We ran HSE06 hybrid DFT on ordered Cd₀.₂₅Hg₀.₂₅Zn₀.₅S (space group Pm, #6) (remark: doubtful) and found that its direction-averaged hole mass mh (harmonic mean) is 0.423 m_0.
When the Sr-Au-Ag compound Sr₂Au₃Ag₄ (space group Fmmm, #69) is calculated with HISS, the mean density of states in a window of roughly ±0.2 eV centred on EF is 0.291 states/eV per atom.
When ordered Zn₀.₄Cd₀.₆S₀.₆Te₀.₄ (space group R3m, #160) is calculated with GGA-PBEsol, the bulk modulus B is 55 GPa.
We ran PBEsol+DMFT on titanium niobium tin arsenide (TiNbSn₂As₂) (space group P4mm, #99) (+1.5% biaxial strain in the (001) plane) and found that its largest persistent d-electron local moment in the paramagnet is 0.111 Bohr magnetons, its highest instantaneous on-site magnetic moment of the d electrons is 1.750 Bohr magnetons and its quasiparticle mass enhancement 1/Z is 1.111.
We ran GGA-PBEsol on LiNaGeTeO₆ (space group R3, #146) (-2% biaxial strain in the (0001) plane) (remark: doubtful) and found that its direction-averaged hole mass mh (harmonic mean) is 5.048 m_0.
We ran r2SCAN+D3(BJ) on iron fluoride (FeF₄) (space group I4̄2m, #121) (remark: doubtful: two programs disagree under rVV10) and found that its average volume per atom is 13 Å³ per atom.
When UCu2Si2 (space group P4/nmm) is calculated with HSE06 hybrid DFT, the total magnetic moment per atom is 0.4 μ_B/atom. Experimentally, UCu2Si2 (I4/mmm) has a saturation moment per atom of 0.31 μB (single crystal, 4.2 K, magnetisation).
We ran r2SCAN+D3(BJ) on Pt₃VSe₆Te₂ (space group P3m1, #156) (+1% uniaxial strain along [11-20]) and found that its near-EF spin polarization is 44.94 %, its maximum local spin moment is 1.830 Bohr magnetons, its energy relative to the unstrained structure is -2.141 meV per atom and its σ_uniaxial (tensile > 0) is 0.693 GPa.
When molybdenum cobalt silicide (MoCo₅Si₄) (space group P4/mmm, #123) is calculated with r2SCAN meta-GGA (remark: doubtful), the ΔEf is -0.3 eV atom⁻¹.
When ordered Hf₀.₅Ti₀.₅GeO₄ (space group Imm2, #44) is calculated with r2SCAN+rVV10, the calculated energy band gap is 2.2 eV.
When PbSrSSe (space group R3m, #160) is calculated with SCAN+rVV10, the ΔEf is -1.5 eV atom⁻¹.
We ran DFT-LDA on MnK₂Cl₄Br₂ (space group I4/mmm, #139) (remark: doubtful: it includes the strain energy of another functional's geometry) and found that its ΔEf is -1.5 eV atom⁻¹.
We ran PET-MAD-S 1.6+D3(BJ) (machine-learned potential) on Rb2CuRhF6 (space group Fm-3m) (remark: without LO-TO splitting) and found that its maximum zone-center phonon frequency (no LO-TO splitting) is 462 cm-1.
When lanthanum manganese oxide (La₂Mn₂O₅) (space group Pbam, #55) is calculated with GGA-PBEsol, the maximum local spin moment is 3.218 Bohr magnetons.
When Bi₂TeO₆ (space group Cmce, #64) (at 6 GPa) is calculated with r2SCAN meta-GGA, the lattice parameter along the a axis is 5.324 angstrom, the b lattice parameter is 16.17 angstrom, the cell parameter along the c axis is 5.353 angstrom, the density ρ is 9.243 g/cc, the mean nearest-neighbour distance is 2.049 angstrom and the shortest bond length from Te to its first coordination sphere is 1.858 angstrom.
When the Co-Ni-Cu compound CoNi₅Cu₁₀ (space group Cmmm, #65) is calculated with r2SCAN meta-GGA, the lattice parameter along the a axis is 7.104 angstrom, the b lattice parameter is 9.972 angstrom, the cell parameter along the c axis is 5.020 angstrom, the density ρ is 9.226 g/cc and the mean nearest-neighbour distance is 2.471 angstrom.